Computed values

## BiMn2VO7 [Cm, No. 8]
PBE+U results
maximum site-projected spin moment: 3.854 Bohr magnetons

## Nb [Im-3m, No. 229]
GFN1-xTB (tight binding) results
aggregate compressional wave velocity VP: 4.269 km s⁻¹
transverse elastic wave velocity in the polycrystal: 2.092 km s⁻¹
Debye temperature derived from elastic moduli: 261.8 K
experimental value: longitudinal speed of sound 5.122 km/s (cubic, 0 K), transverse speed of sound 2.1 km/s (polycrystal, 293 K), Debye temperature 276 K (calorimetric, limit T to 0 K)

## LiAg3Ir2O6 [C2/m, No. 12], -3% strain applied along the [010] axis
HSE06 results
maximum site-projected spin moment: 0.703 Bohr magnetons

## CdZnSeTe [R3m, No. 160], biaxial ε∥ = +1.2%, (10-10) plane
LDA results
lowest zone-center optical phonon frequency (negative if imaginary): 35.73 cm-1

## SnGeSi4 [Imm2], +1.5% biaxial strain in the (001) plane
GFN1-xTB (tight binding) results
volume: 24.2 Å³/atom

## GaAl5PAs5 [Cm], on the lattice of InAl5PAs5
LDA results
remark: doubtful
effective mass of electrons: 0.10 m_0

## Ca3SiS [P3m1]
PBEsol results
remark: without LO-TO splitting
highest-frequency Γ mode without LO–TO splitting: 330 cm-1

## ZrTa3Si4 [Pmmm]
r²SCAN results
mean density of states in a window of roughly ±0.2 eV centred on EF: 0.345 states/eV per atom

## h-BN [P63/mmc], -3% uniaxial strain along [1-100]
rev-vdW-DF2 results
length of lattice vector a: 2.458 Å
c lattice constant: 6.530 Å
mass density: 2.367 g/cm^3
mean distance to the closest neighbouring atom: 1.419 Å
minimum first-shell distance around B: 1.419 Å
d_max from B to its first coordination shell: 1.440 Å
experimental value: unstrained BN (hexagonal, P63/mmc): density 2.28 g/cm³; unstrained BN (hexagonal, graphite-like, P63/mmc): a = 2.504, c = 6.674 Å

## RuCo2NiSi8 [P4/mmm]
PBEsol results
mean density of states in a window of roughly ±0.4 eV centred on EF: 0.340 states/eV per atom

## Ta2Mo3CN4 [P3m1, No. 156]
PET-OMat-S (machine-learned potential) results
Voigt–Reuss–Hill shear modulus: 185.6 GPa
Hill Young's modulus EH: 471.6 GPa
elastic stiffness c11: 585.4 GPa
elastic stiffness c12: 205.4 GPa
elastic stiffness c13: 202.0 GPa
elastic stiffness c33: 697.7 GPa

## BaAlSiH [P3m1], -2.4% biaxial strain in the (0001) plane, other dimensions held
PET-MAD-S 1.6 (machine-learned potential) results
E_strain: 12.12 meV per atom
average in-plane stress (tensile positive): -4.019 GPa

## TaNbAl6 [C2/m, No. 12]
LDA results
volume: 15.2 Å³/atom

## ZrGe2SiO8 [C2, No. 5]
mBJ results
calculated bandgap energy: 6.57 eV

## TaMnFe [Amm2, No. 38], -1% strain applied along the [100] axis
PBEsol results
length of lattice vector a: 7.751 Å
b-axis length: 4.724 Å
c lattice constant: 8.142 Å
mass density: 13.00 g/cm^3
mean distance to the closest neighbouring atom: 2.451 Å
minimum first-shell distance around Mn: 2.274 Å

## AlFeP2S6, sheet, -2.4% uniaxial strain along a shortest lattice vector
PBEsol results
mean distance to the closest neighbouring atom: 2.130 Å
thickness t measured between outermost atomic centres: 3.044 Å
minimum first-shell distance around Fe: 2.430 Å
d_max from Fe to its first coordination shell: 2.461 Å
in-plane transverse strain: 0.775 %

## VO2 [Fm-3m, No. 225]
vdW-DF-cx+U results
volume: 8.9 Å³/atom
experimental value: VO2 (P21/c): volume 9.79 Å³/atom (diffraction)

## CrNiAs2Se6 [C2, No. 5], pressurized to 8 GPa
LDA results
net magnetization: 0.19 μB per atom

## Sc2InGaO6 [Cm, No. 8], +0.75% strain applied along the [010] axis
r²SCAN results
calculated bandgap energy: 3.57 eV

## AlB3N3P [Pmm2, No. 25]
MACE-MPA-0 (machine-learned potential) results
remark: doubtful: it includes the strain energy of another functional's geometry
E_form: -0.33 eV per atom

## WS2 [P63/mmc, No. 194], biaxial ε∥ = +4.5%, (0001) plane
TASK results
calculated bandgap energy: 0.47 eV
experimental value: unstrained WS2 (P63/mmc): band gap 1.4 eV (bulk, indirect)

## Zn2SiGeSb4 [Pc, No. 7]
r²SCAN results
effective mass of electrons: 0.22 m_0

## BaSrPb2O6 [Imm2, No. 44]
PBE0@PBE results
calculated Eg (direct): 1.450 eV

## TaVO5 [P4/nmm, No. 129]
PBEsol results
E_form: -2.66 eV per atom

## Pt4SiGe3 [Pm, No. 6]
MACE-MPA-0 (machine-learned potential) results
B0: 155 GPa

## InGaAl2N4 [I-4, No. 82], pressurized to 7.5 GPa
GW (G₀W₀@PBE) results
calculated bandgap energy: 3.57 eV

## InGaAsSb [I-4m2]
PET-OMAD-S (machine-learned potential) results
volume: 28.4 Å³/atom

## InGa3Al2P6 [Pm, No. 6], +0.5% strain applied along the [010] axis
PBE results
d_max from In to its first coordination shell: 2.558 Å
avg. transverse strain εT: -0.117 %

## ScAlN2 [I41/amd, No. 141]
r²SCAN+rVV10 results
remark: doubtful: it includes the strain energy of another functional's geometry
E_form: -1.79 eV per atom

## rutile NiF2 [P42/mnm], +3% biaxial strain in the (001) plane
PBE results
remark: doubtful
lowest zone-center optical phonon frequency (negative if imaginary): 109.3 cm-1

## Sr2GaVO6 [Fm-3m, No. 225]
PBEsol results
remark: without LO-TO splitting
highest-frequency Γ mode without LO–TO splitting: 806 cm-1

## Cd4TeS3 [P-43m, No. 215], +2.4% uniaxial deformation along [111], cell otherwise fixed
PET-MAD-S 1.6+D3(BJ) (machine-learned potential) results
lowest zone-center optical phonon frequency (negative if imaginary): 45.17 cm-1